Computed values

AuAlS2 (R-3m), neutral Ar_i, 64-atom cell by WC → theoretical width of the largest electronic gap close to EF 1.270 eV, theoretical energy gap between occupied and unoccupied states 1.270 eV
pyrite-type GeN2 by HSE06 → theoretical width of the largest electronic gap close to EF 3.878 eV, theoretical energy gap between occupied and unoccupied states 3.878 eV
Na3AlAs2 (Ibam) by HLE16 → theoretical width of the largest electronic gap close to EF 1.950 eV, theoretical energy gap between occupied and unoccupied states 1.950 eV
RbLiCrO4 (P31c), F substituting for O (5-fold site), 1 in 24 by RS-DDH (remark: doubtful: the run may have ended in a false, metastable or unconverged electronic or spin state) → theoretical width of the largest electronic gap close to EF 3.298 eV, theoretical energy gap between occupied and unoccupied states 0.000 eV
Zn6STe5 (Pm), Al_Zn (site 5 of 6), 1 in 12 by vdW-DF-cx → theoretical width of the largest electronic gap close to EF 0.794 eV, theoretical energy gap between occupied and unoccupied states 0.000 eV
Ag2CuAsS4 (I-4), Hg_Ag (site 1 of 2), 1 in 8 by HSE06 (remark: doubtful) → theoretical width of the largest electronic gap close to EF 0.915 eV
CsVP2S7 (C2), neutral Va_S (site 4 of 4), 33-atom cell by HSE06 → theoretical width of the largest electronic gap close to EF 2.223 eV, theoretical energy gap between occupied and unoccupied states 2.223 eV, total spin moment ms of the cell 6 Bohr magnetons, largest atomic spin magnetic moment 1.837 Bohr magnetons
dimagnesium silicate (Fd-3m), Ru_Mg, 1 in 8 by HSE06 → theoretical width of the largest electronic gap close to EF 3.727 eV, theoretical energy gap between occupied and unoccupied states 3.727 eV [experiment: undoped Mg2SiO4 (forsterite, Pnma): optical gap 7.5 eV (single crystal, onset of absorption, possibly excitonic, band gap may be higher, optical transmission)]
stannous telluride (Pnma), Se_Te, 12.5% Se by HSE06 → theoretical width of the largest electronic gap close to EF 0.663 eV, theoretical energy gap between occupied and unoccupied states 0.663 eV [experiment: undoped SnTe (rock salt): band gap 0.18 eV (300 K, direct)]
Sr2SnO4 (P42/ncm), Zr substituting for Sn, 1 in 4 by HSE06 → theoretical width of the largest electronic gap close to EF 4.814 eV, theoretical energy gap between occupied and unoccupied states 4.814 eV [experiment: undoped Sr2SnO4 (Cmce): optical gap 4.6 eV (roughly, at an unstated temperature, by optical absorption)]
Be2SSe (P-4m2) by PBEsol → theoretical width of the largest electronic gap close to EF 2.313 eV, theoretical energy gap between occupied and unoccupied states 2.313 eV
K4Na2AsBi (P-6m2) by HSE06 → theoretical width of the largest electronic gap close to EF 0.422 eV, theoretical energy gap between occupied and unoccupied states 0.422 eV
rock-salt YN (Fm-3m), Ca substituting for Y, 1 in 16 by r2SCAN → theoretical width of the largest electronic gap close to EF 0.759 eV, theoretical energy gap between occupied and unoccupied states 0.000 eV [experiment: undoped YN (Fm-3m): band gap 1.5 eV]
Cs2TlTiCl6 (R-3), Te_Cl, 1 in 18 by TASK → theoretical width of the largest electronic gap close to EF 1.175 eV, theoretical energy gap between occupied and unoccupied states 0.561 eV
ordered inverse spinel dimagnesium titanate, Fe_Ti, 1 in 4 by HSE06 (remark: doubtful) → theoretical width of the largest electronic gap close to EF 3.202 eV
Sn2WMoS8 (P-6m2) by M08-HX → theoretical width of the largest electronic gap close to EF 2.490 eV, theoretical energy gap between occupied and unoccupied states 2.490 eV
CaAl2O4 (P21/m) by DD-r2SCANH → theoretical width of the largest electronic gap close to EF 8.724 eV, theoretical energy gap between occupied and unoccupied states 8.724 eV
CaCdI4 (C2/m), Te substituting for I (next to 1 Ca and 2 Cd), 1 in 24 by HSE06+D3(BJ) → theoretical width of the largest electronic gap close to EF 1.660 eV, theoretical energy gap between occupied and unoccupied states 1.234 eV, total spin moment ms of the cell 1 Bohr magnetons, largest atomic spin magnetic moment 0.539 Bohr magnetons
hafnium germanate (Cmmm), neutral Hf_Ge, 24-atom cell by HSE06@PBE → theoretical width of the largest electronic gap close to EF 4.066 eV, theoretical energy gap between occupied and unoccupied states 4.066 eV
KInCl3 (R3) by PBE0 → theoretical width of the largest electronic gap close to EF 4.010 eV, theoretical energy gap between occupied and unoccupied states 4.010 eV, Voigt–Reuss–Hill shear modulus 5.74 GPa, Hill Young's modulus EH 15.40 GPa, C11 27.04 GPa, C12 15.96 GPa
Mg2SeI2, neutral Va_Se in a sheet, 35-atom cell by HSE12s (remark: doubtful) → theoretical width of the largest electronic gap close to EF 1.763 eV
HgGa2S2Se2 (P1), Cd substituting for Hg, 1 in 5 by HSE06 → theoretical width of the largest electronic gap close to EF 2.252 eV, theoretical energy gap between occupied and unoccupied states 2.252 eV
silicon(IV) oxide (P1), neutral Va_O (site 2 of 8), 24-atom cell by GW (G₀W₀@r2SCAN) → theoretical width of the largest electronic gap close to EF 8.131 eV, theoretical energy gap between occupied and unoccupied states 8.131 eV [experiment: undoped SiO2 (amorphous, fused silica): band gap 8.9 eV]
Ga3AlAsSb3 (Pmm2) by SCAN+rVV10 → theoretical width of the largest electronic gap close to EF 0.262 eV, theoretical energy gap between occupied and unoccupied states 0.262 eV